{"compound": "ZrNCl", "system": "atomically thin sheet, in-plane εxx = εyy = -2.4%", "method": "HSE06@PBE", "ionization energy [eV]": 6.96}
{"compound": "Mn6SnBi", "space_group": "P-6m2", "system": "-2% biaxial strain in the (11-20) plane", "method": "DFT-PBE", "net moment [μB/atom]": 1.25}
{"compound": "B2 RuTa", "space_group": "Pm-3m", "method": "revPBE", "density of states within about 0.2 eV of the Fermi level [states/eV per atom]": 1.556, "mean Fermi velocity [10⁵ m/s]": 3.341}
{"compound": "InAs", "space_group": "Pa-3", "method": "revPBE", "lowest optical phonon at the zone centre (negative if imaginary) [cm⁻¹]": 40.82}
{"compound": "ordered Ta0.5Nb0.5Co3", "space_group": "P-6m2", "method": "DFT-PBE", "remark": "doubtful: the k-mesh, or the interpolation on it, may be too coarse", "density of states within about 0.2 eV of the Fermi level [states/eV per atom]": 0.995}
{"compound": "Cd2SnMgO4", "space_group": "P4mm", "method": "r²SCAN+D3(BJ)", "volume [Å³/atom]": 14.0}
{"compound": "ordered Sr0.5Ca0.5Ni2As2", "space_group": "C2/m", "system": "+3% uniaxial strain parallel to [100]", "method": "DFT-PBE", "density of states within about 0.2 eV of the Fermi level [states/eV per atom]": 0.565}
{"compound": "Ru3Co", "space_group": "Imm2", "method": "MACE-MPA-0 (machine-learned potential)", "volume [Å³/atom]": 13.1}
{"compound": "ordered Sc0.5Ga0.25Al0.25N", "space_group": "Cm", "method": "WC", "calculated smallest direct gap [eV]": 1.488}
{"compound": "ZrSiO4", "space_group": "Amm2", "method": "PET-OMat-S+D3(BJ) (machine-learned potential)", "volume [Å³/atom]": 22.7, "expt.": "ZrSiO4 (I41/amd): volume = 10.94 Å³/atom (diffraction)"}
{"compound": "InGaSe3", "space_group": "R32", "method": "DFT-r2SCAN", "volume [Å³/atom]": 23.7}
{"compound": "ordered Mg0.5Hg0.5S0.625Se0.375", "space_group": "R3m", "method": "DFT-PBEsol", "energy of formation [eV/atom]": -0.74}
{"compound": "ZrSnSe4", "system": "atomically thin sheet, uniaxial Δa/a0 = -1%, with a the shortest lattice vector", "method": "DFT-PBEsol", "work function [eV]": 5.80}
{"compound": "TiNbO4", "space_group": "R-3m", "method": "MACE-MPA-0 (machine-learned potential)", "bulk modulus [GPa]": 235}
{"compound": "CaZrO2I2", "space_group": "P4mm", "method": "DFT-PBE", "remark": "doubtful: it includes the strain energy of another functional's geometry", "energy of formation [eV/atom]": -2.43}
{"compound": "ordered Mg0.5Zn0.5SnO3", "space_group": "R3", "method": "DFT (LDA)", "calculated band gap [eV]": 2.18}
{"compound": "rock-salt ScP", "space_group": "Fm-3m", "method": "DFT-PBEsol", "remark": "without LO-TO splitting", "top optical phonon [cm-1]": 322}
{"compound": "ordered CdSe0.5S0.5", "space_group": "P-4m2", "system": "+2% strain along [100], no Poisson relaxation", "method": "PBE+D3(BJ)", "hole mass (harmonic mean over directions) [m_e]": 0.219}
{"compound": "Nb3Ir", "space_group": "Pm-3n", "method": "MACE-MPA-0 (machine-learned potential)", "volume [Å³/atom]": 17.4, "expt.": "volume = 16.89 Å³/atom (diffraction)"}
{"compound": "ScBP2", "space_group": "P-3m1", "system": "at 5 GPa", "method": "DFT-PBEsol", "density of states within about 0.2 eV of the Fermi level [states/eV per atom]": 0.274}
{"compound": "BiCrO3", "space_group": "P4mm", "method": "DFT (LDA)", "remark": "not the ground state", "net moment [μB/atom]": 0.59, "expt.": "BiCrO3 (C2/c): saturation moment per atom = 0.01 μB (in a saturating field, approximate weak net moment of antiferromagnet, below 120 K)"}
{"compound": "hexagonal Cr2N", "method": "DFT (LDA)", "density of states within about 0.2 eV of the Fermi level [states/eV per atom]": 1.014}
{"compound": "GaAl5N6", "space_group": "P31m", "system": "+2% (11-20) biaxial strain", "method": "HSE06@PBE", "calculated band gap [eV]": 4.65}
{"compound": "Ti2VCN2", "space_group": "P-3m1", "system": "+1.6% uniaxial strain parallel to [0001]", "method": "optB88-vdW", "remark": "doubtful", "density of states within about 0.2 eV of the Fermi level [states/eV per atom]": 0.496}
{"compound": "ordered ZnSe0.6Te0.4", "space_group": "Imm2", "method": "HSE06@PBE", "calculated smallest direct gap [eV]": 1.644}
{"compound": "TiNbRu2", "space_group": "P4/mmm", "method": "r²SCAN+SOC", "remark": "doubtful: it includes the strain energy of another functional's geometry", "energy of formation [eV/atom]": -0.55}
{"compound": "TaWN2", "space_group": "Pmm2", "method": "DFT-PBE", "longest distance from W to its first shell of neighbours [Å]": 2.218}
{"compound": "Hf3VSe8", "system": "atomically thin sheet, in-plane εxx = εyy = +1.6%", "method": "DFT-PBE", "remark": "doubtful", "work function [eV]": 5.26}
{"compound": "MnZnTe2", "space_group": "P-6m2", "method": "DFT-PBEsol", "lattice constant a [Å]": 4.636, "lattice constant c [Å]": 6.019, "density [g/cm³]": 5.565, "mean distance to the nearest neighbour [Å]": 2.677}
{"compound": "ordered W0.25Mo0.75O3", "space_group": "Pm", "method": "rVV10", "lattice constant a [Å]": 3.906, "lattice constant b [Å]": 3.731, "lattice constant c [Å]": 14.15, "density [g/cm³]": 5.342, "mean distance to the nearest neighbour [Å]": 1.784, "β of the conventional cell [°]": 90.08}
{"compound": "LiMgF3", "space_group": "Pm-3m", "method": "GW (G₀W₀@PBE)", "calculated smallest direct gap [eV]": 10.47}
{"compound": "W2PtNi", "space_group": "Pmmm", "system": "+1.5% (001) biaxial strain", "method": "DFT-PBE", "remark": "doubtful", "energy relative to the unstrained cell [meV/atom]": 11.53}